Calculated properties

We ran r2SCAN on ScAlO$_{3}$ in P6$_{3}$cm, no. 185 and found that its average volume per atom is 10 A^3/atom. In experiments on ScAlO3 (Pnma), the volume is 9.30 Å³/atom (283 K, diffraction).

We ran r2SCAN on LiCr$_{2}$Te$_{4}$ in C2/m, no. 12 and found that its net magnetization is 0.8 μB per atom.

When Nb$_{2}$Mo$_{2}$O$_{11}$ in Cmm2, no. 35 is calculated with r2SCAN+U, the density is 4.31 g/cm³, the decomposition energy (negative if stable) is 83 meV/atom and the electronic density of states at the Fermi level N(E$_{F}$) is 0.13 per eV per atom.

When Ta$_{2}$O$_{3}$F$_{3}$ in I2$_{1}$3, no. 199 is calculated with PBEsol, the net magnetization is 0.0 μB per atom.

We ran r2SCAN on YMg3Zr4 in P4mm and found that its density is 4.53 g/cm³, its cohesive energy is 3.98 eV atom⁻¹ and its electronic density of states at the Fermi level N(E$_{F}$) is 0.738 per eV per atom.

We ran vdW-DF-cx on Na3CaLaN in P3m1 and found that its average volume per atom is 30 A^3/atom.

When Sc$_{5}$Zr$_{2}$NbP$_{8}$ in R3m, no. 160 is calculated with r2SCAN, the ΔE$_{f}$ is -1.5 eV atom⁻¹.

When Ta$_{2}$Ir$_{2}$InSb in I$\bar{4}$2d, no. 122 is calculated with r2SCAN, the density is 13.74 g/cm³, the decomposition energy (negative if stable) is -44 meV/atom and the cohesive energy is 6.41 eV atom⁻¹.